Simulation summary

formula, symmetry, case, functional, result, experiment
Pt4Zn3Ge3, "P2/m, No. 10", -, PET-OMAD-S (machine-learned potential), cell volume per atom 16.2 Å^3/atom, -
InGaAlSb3, "Imm2, No. 44", +2% biaxial strain in the (100) plane, PET-OMat-S (machine-learned potential), "E_strain 6.801 meV per atom; average in-plane normal stress (+ tensile, − compressive) 1.655 GPa", -
ordered Sr0.5Ca0.5CoO2, "I4/mmm, No. 139", +0.75% biaxial strain in the (110) plane, MACE-MPA-0 (machine-learned potential), cell volume per atom 13.2 Å^3/atom, -
fluorite hafnium oxide, -, -, LDA, formation energy from the elements -4.00 eV/atom, "HfO2 (phase not stated): formation enthalpy -1110 kJ/mol, or -3.85 eV/atom"
YAlO3 (yttrium orthoaluminate), "R-3c, No. 167", -, PBEsol, electron band mass 1.06 m_e, -
matlockite-type BaFCl, "P4/nmm, No. 129", -, AM05, electron band mass 0.55 m_e, -
Ba2ZrPbO6, "Fm-3m, No. 225", +2% biaxial strain in the (111) plane, PBE, calculated band gap 1.70 eV, -
ScInGa2O6, "P-3m1, No. 164", +1.5% shear strain between [0001] and [1-100], PBE, calculated band gap 1.93 eV, -
W2MoS6O3, "Cmmm, No. 65", -, PBE, calculated band gap 0.00 eV, -
delta-niobium nitride, -, -, r²SCAN+rVV10, cell volume per atom 10.7 Å^3/atom, volume 10.57 Å³/atom (diffraction)
Mg3ZnN, "Pm-3m, No. 221", -, PBE, D(E) averaged from about 0.2 eV below to about 0.2 eV above E_F 0.341 states/eV per atom; isotropic shear modulus μ (Hill approximation) 48.46 GPa; polycrystalline Young's modulus (Hill) 118.5 GPa; elastic stiffness coefficient c11 124.5 GPa; elastic stiffness coefficient c12 44.56 GPa; elastic stiffness coefficient c44 55.12 GPa, -
ordered Hg0.5Zn0.5Se, "P3m1, No. 156", -, PET-MAD-S 1.6 (machine-learned potential), formation energy from the elements -0.53 eV/atom, -
ordered AlSe0.625S0.375, "P3m1, No. 156", on the lattice of Ga8Se5S3, r²SCAN+D3(BJ), average distance from each atom to its closest neighbor 2.394 Å; avg. NN distance at the Al site (4 neighbors) 2.437 Å, -
ordered Hf0.25Zr0.75Se2, "P-43m, No. 215", -, PBEsol, calculated band gap 0.43 eV, -
SiGe2P4, P21/m, -, PBE, formation energy from the elements 0.19 eV/atom, -
SnGe, I-4m2, at 2 GPa, PBEsol+SOC, cell volume per atom 22.1 Å^3/atom, -
CaHfTa2O8, "P2, No. 3", -0.8% uniaxial strain along [001], PBE, calculated minimum direct band gap 4.090 eV, -
GaBP2, "P-4m2, No. 115", on the lattice of AlBP2, PBE, min. optical phonon freq. at Γ (imag. as negative) 168.7 1/cm, -
bcc iron, -, -, r2SCAN, elastic stiffness coefficient c12 154.7 GPa; elastic stiffness coefficient c44 99.90 GPa; largest atomic spin magnetic moment 2.692 μ_B, "C12 140 GPa (α, 298 K), C44 117 GPa (single crystal, 298 K), ordered moment 2.22 μB (bcc, for Fe, polarised neutron diffraction)"
Bi5Sb3, "R3m, No. 160", +1.6% uniaxial strain along [11-20], r2SCAN, E_strain 1.422 meV per atom; stress along the uniaxial loading direction (positive for tension) 0.872 GPa, -
Y2TaAsO8, "Cm, No. 8", -, r2SCAN, electron band mass 1.43 m_e, -
Pd5NiTe6, P-3m1, "-2.25% uniaxial strain along [0001], other dimensions held", PBE, D(E) averaged from about 0.4 eV below to about 0.4 eV above E_F 0.571 states/eV per atom; E_strain 5.160 meV per atom; stress along the uniaxial loading direction (positive for tension) -3.545 GPa, -
ordered In0.5Ga0.5S0.5Se0.5, "P-6m2, No. 187", -0.75% biaxial strain in the (0001) plane, PBE+D3(BJ), min. optical phonon freq. at Γ (imag. as negative) 19.26 1/cm, -
ordered MgS0.5Se0.5, "P-4m2, No. 115", -, PBEsol, min. optical phonon freq. at Γ (imag. as negative) 96.64 1/cm, -
HfVTi2O8, "Cmm2, No. 35", -, optB86b-vdW, magnetization M 0.08 μB/atom, -
In4Ga2P5As, "Pm, No. 6", -, PBE, hole eff. mass (directional harmonic avg.) 0.095 m_e, -
CdHgSbF, "P-6m2, No. 187", on the lattice of CdHgAsF, PBE+D3, calculated band gap 0.00 eV, -
NaEu2AlP3, "C2/m, No. 12", -, PBE+U, lattice parameter a 13.45 Å; lattice parameter b 8.978 Å; c-axis length 11.56 Å; conventional unit cell angle β 108.4 deg, -
ordered Sn0.2Si0.8C, "P3m1, No. 156", -, optB88-vdW, electron band mass 0.37 m_e, -
alpha-sodium disulfide, "P-62m, No. 189", -, HSE06@PBE, calculated minimum direct band gap 2.756 eV, -
BaMn2SbBi, "P3m1, No. 156", -, LDA, D(E) averaged from about 0.2 eV below to about 0.2 eV above E_F 0.498 states/eV per atom; largest atomic spin magnetic moment 3.423 μ_B, -
L12 TiPt3, -, +0.5% biaxial strain in the (110) plane, PET-OMat-S (machine-learned potential), "E_strain 0.982 meV per atom; average in-plane normal stress (+ tensile, − compressive) 2.042 GPa", -